Computed values

Calculations on B31 NiSi (+1.5% biaxial strain in the (001) plane) with r2SCAN meta-GGA yield an EPC constant λ of 0.227 and an electronic mean free path ℓ at room temperature of 14.50 nm.

Calculations on LaCaAuAg (F-43m) (on the lattice of SrCaAuAg) with DFT (PBEsol) yield an EPC constant λ of 0.482 and an electronic mean free path ℓ at room temperature of 5.080 nm.

With DFT (PBEsol), we obtain for Hf3InB (Pm-3m) (remark: doubtful: two programs disagree under PBEsol) an EPC constant λ of 0.456.

With DFT (PBEsol), we obtain for MgLuScIn (F-43m) (on the lattice of MgLaScIn) an EPC constant λ of 0.228 and an electronic mean free path ℓ at room temperature of 6.453 nm.

With r2SCAN meta-GGA, we obtain for LaYAuGe (Amm2) an EPC constant λ of 0.371 and an electronic mean free path ℓ at room temperature of 4.481 nm.

With DFT (PBEsol), we obtain for Zr3Ga (Pm-3m) (remark: doubtful: two programs disagree under PBEsol) an EPC constant λ of 0.414.

Calculations on A15 Ta3Pt with r2SCAN meta-GGA (remark: doubtful) yield an EPC constant λ of 1.282 and an electronic mean free path ℓ at room temperature of 1.074 nm.

With r2SCAN meta-GGA, we obtain for WRu (Cmmm) (on the lattice of TaRu) an EPC constant λ of 0.373 and an electronic mean free path ℓ at room temperature of 9.605 nm.

Calculations on NbSi (P2_13) with r2SCAN meta-GGA yield an EPC constant λ of 0.469 and an electronic mean free path ℓ at room temperature of 5.430 nm.

Calculations on Y6Al2C (Fm-3m) (on the lattice of Y6Al2O) with DFT (PBEsol) yield an EPC constant λ of 0.467 and an electronic mean free path ℓ at room temperature of 4.259 nm.

With DFT (PBEsol), we obtain for HfNbSi (Ima2) (on the lattice of HfWSi) an EPC constant λ of 0.351 and an electronic mean free path ℓ at room temperature of 6.122 nm.

With r2SCAN meta-GGA, we obtain for V (Fd-3m) (remark: doubtful) an EPC constant λ of 1.146 and an electronic mean free path ℓ at room temperature of 1.081 nm. Measurements on V (Im-3m) find an electron–phonon coupling constant of 0.82 (inversion of superconducting tunnelling spectra).

With r2SCAN meta-GGA, we obtain for WVGeSi3 (Amm2) an EPC constant λ of 0.201 and an electronic mean free path ℓ at room temperature of 11.27 nm.

Calculations on CoGa2 (P4/mmm) (+1% biaxial strain in the (110) plane) with r2SCAN meta-GGA yield an EPC constant λ of 0.363 and an electronic mean free path ℓ at room temperature of 11.92 nm.

Calculations on YPdAg4 (F-43m) (on the lattice of CaPdAg4) with r2SCAN meta-GGA yield an EPC constant λ of 0.811 and an electronic mean free path ℓ at room temperature of 4.310 nm.

With r2SCAN meta-GGA, we obtain for LuCu2 (Fd-3m) (remark: doubtful: the k-mesh, or the interpolation on it, may be too coarse) an EPC constant λ of 0.652 and an electronic mean free path ℓ at room temperature of 3.400 nm.

With DFT (PBEsol), we obtain for rock-salt TaC (+4.5% uniaxial strain along [110], other dimensions held) an EPC constant λ of 0.973 and an electronic mean free path ℓ at room temperature of 3.552 nm. Experimentally, unstrained TaC (Fm-3m) has an electron–phonon coupling constant of 0.62.

With r2SCAN meta-GGA, we obtain for Y2ZrNiCu2Al3 (Amm2) an EPC constant λ of 0.542 and an electronic mean free path ℓ at room temperature of 3.331 nm.

Calculations on W3Ag (Pm-3m) with DFT (PBEsol) yield an EPC constant λ of 0.458 and an electronic mean free path ℓ at room temperature of 7.222 nm.

Calculations on TiW3Si8 (Pmmm) with r2SCAN meta-GGA yield an EPC constant λ of 0.218 and an electronic mean free path ℓ at room temperature of 12.69 nm.

With r2SCAN meta-GGA, we obtain for fcc Ir (+1.6% uniaxial strain along [110], other dimensions held) an EPC constant λ of 0.453 and an electronic mean free path ℓ at room temperature of 7.904 nm. When unstrained Ir (Fm-3m) is measured, the electron–phonon coupling constant is 0.34 (by McMillan's formula).

With DFT (PBEsol), we obtain for Ti2TaCd (Fm-3m) (remark: doubtful: two programs disagree under PBEsol) an EPC constant λ of 0.576.

With DFT (PBEsol), we obtain for CuAl7 (Cmmm) an EPC constant λ of 0.449 and an electronic mean free path ℓ at room temperature of 13.41 nm.

With r2SCAN meta-GGA, we obtain for orthorhombic OsB2 (Pmmn) (+1% biaxial strain in the (001) plane) an EPC constant λ of 0.525 and an electronic mean free path ℓ at room temperature of 6.131 nm. In experiments on unstrained OsB2 (orthorhombic, Pmmn), the electron–phonon coupling constant is 0.41 (ceramic, by McMillan's formula, heat capacity and Tc).